Computed values

formula; symmetry; system; experimental value; theory; remark; result
SnSi2CGe2; I-4m2; (100) surface, 3.7 Å film; -; WC; doubtful; density of states within about 0.2 eV of the Fermi level 0.089 states/eV per atom
Bi₂MnTe₄; -; Ge_{Mn} in a sheet, 1 in 4; -; PBE; -; electron affinity 4.05 eV
Al₅In₃P₈; Cm, No. 8; Hg_{Al} (site 4 of 5), 1 in 10; -; PBEsol; -; substitution energy 2.10 eV
CaMgHf2P4; P4/mmm; neutral Mg-on-Hf antisite, 64-atom cell, from the pure elements; -; r2SCAN; -; defect formation energy 2.28 eV
Au3In; -; (100) film, about 7 Å thick, with Cd for the outermost Au; -; PBE; -; work function 4.05 eV
AlGa₂AsSb₂; Cm, No. 8; -; -; PBE; -; mean distance from Ga to its 4 nearest neighbours 2.616 Å
ZnCuAgPt(110) surface; Pmm2, No. 25; 11.2 Å film; -; r²SCAN+D3(BJ)-ATM+SOC; -; density of states within about 0.2 eV of the Fermi level 0.373 states/eV per atom
TiP-type ZrAs; -; neutral Vac_{Zr}, 32-atom cell, As-rich; -; LDA; doubtful: it includes the strain energy of another functional's geometry; defect formation energy 1.05 eV
GeSb2Te4; R-3m; neutral Te interstitial, 28-atom cell, from the pure elements; -; r2SCAN; doubtful: it includes the strain energy of another functional's geometry; defect formation energy 2.52 eV
LaWB4; Cmmm; -; -; PBEsol; -; volume 11.3 Å³/atom
AlCo₂Si₂(0001) surface; P3̄m1, No. 164; 13.9 Å film; -; MACE-MPA-0 (machine-learned potential); -; surface energy 1.65 J/m2
SnGe9; Cm; P substituting for Ge (site 8 of 9), 1 in 27; -; PBEsol; -; substitution energy 0.56 eV
ZrSrO₃; Imma, No. 74; -; ZrSrO3 (Pnma): volume 13.79 Å³/atom (diffraction); MACE-MPA-0 (machine-learned potential); -; volume 14.4 Å³/atom
NiFe; C2/m; -; Fe0.5Ni0.5 (alloy, Fm-3m): saturation moment per atom 1.69 μB (experimental value quoted from Swartzendruber et al.); PBEsol; -; net moment 1.58 μB/atom
ZrHfS₄; P2/m, No. 10; atomically thin sheet, 1 layer; -; PBE+D3(BJ); -; energy of formation -1.58 eV/atom
ZrHf₄Se₁₀; C2/m, No. 12; atomically thin sheet, 1 layer; -; r²SCAN+D3(BJ); -; ionization energy 5.91 eV
Cr₂Ti₃Hf₃N₈; Immm, No. 71; -; -; vdW-DF2; -; calculated band gap 0.00 eV
NiMnCl₂I₂; Cm, No. 8; atomically thin sheet, 2 layers; -; rev-vdW-DF2; -; largest spin moment on one atom 4.350 μB
YLa₃O₆; Pm, No. 6; F_{O} (site 6 of 6), 8.33% F; -; PBEsol; doubtful; "net spin moment of the cell 0.499 μB; largest spin moment on one atom 0.041 μB"
r-Al₂Ti; -; Fe_{Al} (next to 6 Al and 6 Ti), 1 in 16; -; SevenNet-l3i5 (machine-learned potential); -; substitution energy 0.58 eV
MoWSe₂Te₂; P6̄m2, No. 187; -; -; rev-vdW-DF2; -; "calculated widest gap near the Fermi level 0.453 eV; calculated gap between filled and empty levels 0.453 eV"
SnGeSi₁₄; P4̄2m, No. 111; -; -; PBEsol; -; "lattice constant a 5.521 Å; lattice constant c 11.04 Å"
Hf₂SrBaSe₁₂; -; atomically thin sheet; -; rVV10; doubtful: it includes the strain energy of another functional's geometry; energy of formation -0.73 eV/atom
Li₄SiO₄; P1̄, No. 2; N_{O} (site 2 of 4), 1 in 16; -; SevenNet-l3i5 (machine-learned potential); -; substitution energy 5.60 eV
KRbSn2O3; R-3m; -; -; PBE+D3(BJ); -; "hole mass (harmonic mean over directions) 0.214 m_e; highest zone-centre vibration of the computed cell 678.4 cm⁻¹"
Ge₅Si(112̄0) surface; P3m1, No. 156; 4.0 Å film, hydrogen-capped; -; HSE06@PBE; -; ionization energy 5.37 eV
SeS₅; C2, No. 5; -; -; PBE+D3(BJ); -; "density 2.778 g/cm³; mean distance to the nearest neighbour 2.112 Å; lattice constant a 11.80 Å; lattice constant b 4.169 Å; lattice constant c 7.562 Å; β of the conventional cell 129.7 °"
SnGe₂SiO₈; P2, No. 3; neutral Vac_{Ge} (site 2 of 2), 24-atom cell, from the pure elements; -; r2SCAN; -; defect formation energy 11.32 eV
Nb₂CN(112̄0) surface; R3̄m, No. 166; 7.9 Å film; -; PBE; -; calculated band gap 0.00 eV
Nb₂CO; P6̄2m, No. 189; -; -; LDA; -; density of states within about 0.4 eV of the Fermi level 0.222 states/eV per atom
GaAl4; C2/m; (001) surface, 18.2 Å film; -; PBE; -; work function 4.12 eV
SiGe₃; P4̄m2, No. 115; -; -; WC; -; bulk modulus 73 GPa